First-principles data

Q: What does r2SCAN give for rhombohedral Hf3Zr3N (space group R3)?
A: The formation energy is -0.6 eV per atom.

Q: What does r2SCAN give for ThMnCoAs2 (space group I4/mmm)?
A: The formation energy is -0.7 eV per atom.

Task: estimate the r2SCAN+U result for orthorhombic CrGe2O6 (space group Cmmm).
Answer: calculated band gap 0.0 eV

Q: What does r2SCAN give for ThCr2Si2-type RbCo2Se2 (space group I4/mmm)?
A: The formation energy is -0.6 eV per atom.

As measured, SrFe2OSe2 (Pmmn) has an ordered moment of 3.5 μB (for Fe, 10 K, neutron powder diffraction).
Task: estimate the r2SCAN result for orthorhombic SrFe2OSe2 (space group Pmmn).
Answer: largest atomic moment 2.97 μB and magnetisation 0.00 T

Task: estimate the r2SCAN result for rhombohedral MgZn2P2 (space group R3m).
Answer: net magnetic moment 0.0 μB per atom

Q: What does r2SCAN+rVV10 give for AgBi2Se3Cl (space group P21/m)?
A: The density is 7.45 g/cm³, the energy above competing phases is -4 meV/atom and the cohesive energy is 3.07 eV/atom.

Task: estimate the r2SCAN+rVV10 result for trigonal Th3ReSi4Cl (space group P-3m1).
Answer: net magnetic moment 0.0 μB per atom

Task: estimate the the Hubbard-I limit (on PBEsol, with multiplets scaled as the lanthanides' are) result for rhombohedral U2CN (space group R-3m).
Answer: f ion's valence in the Hubbard-I limit 4 and energy to bring an electron from the filled bands into the f shell, in the Hubbard-I limit 1.3 eV

Q: What does r2SCAN+rVV10 give for monoclinic In2Po2Te (space group Cc)?
A: The shear modulus is 12 GPa and the Young's modulus is 31 GPa.

Q: What does r2SCAN give for trigonal BaPd5H6 (space group P3m1)?
A: The volume is 12 Å³ per atom.

Q: What does G0W0@r2SCAN, before the exciton give for Ruddlesden-Popper Sr2TiO4 (space group I4/mmm)?
A: The calculated band gap by G0W0, before the exciton is 4.01 eV.

Q: What does r2SCAN give for LuTaFe4 (space group F-43m)?
A: The formation energy is -0.1 eV per atom.

Q: What does r2SCAN+U give for Li2NiTcO4 (space group P2/m)?
A: The volume is 9 Å³ per atom.

Task: estimate the r2SCAN result for HgNi3O6 (space group C2/m).
Answer: calculated band gap 0.0 eV

Q: What does r2SCAN+D4 give for monoclinic chlorine perchlorate (space group P2_1)?
A: The density is 2.16 g/cm³ and the energy above competing phases is 245 meV/atom.